crystal	space group	case	method	remark	result	experiment
TiWNi3Al3	No. 160	-	SevenNet-l3i5 (machine-learned potential)	-	average volume per atom 13.4 Å3/atom	-
Au2CuSn3	No. 194	-2.25% equibiaxial strain in (0001)	DFT-PBEsol	-	calculated bandgap energy 0.00 eV	-
K2Hg2BiSb	No. 187	under 1 GPa	MACE-MPA-0+D3(BJ) (machine-learned potential)	doubtful: it relaxed to a cell whose proportions differ from the given one's by over 8%	average volume per atom 31.6 Å3/atom	-
MgZn4O5	P3m1	-	DFT-PBE	-	m_e* 0.20 m_0	-
Nb4SbAsP2	Pc	-	DFT-PBEsol	-	a-axis lattice constant 4.889 Å; lattice constant b 9.740 Å; c lattice constant 6.292 Å; mass per unit volume 7.591 g/cc; mean NN distance 2.534 Å; angle between the a and c axes of the conventional cell 113.0 deg	-
In2S2Se	P-3m1	-	r²SCAN+rVV10	-	mean density of states in a window of roughly ±0.2 eV centred on E_F 0.183 states/eV per atom	-
rock-salt CsF	Fm-3m	-	DFT (LDA)	-	average volume per atom 24.5 Å3/atom	volume = 27.11 Å³/atom (diffraction)
Al4As3Sb	Pmm2	-2.4% biaxial strain in the (100) plane	DFT-PBE	-	average volume per atom 24.3 Å3/atom	-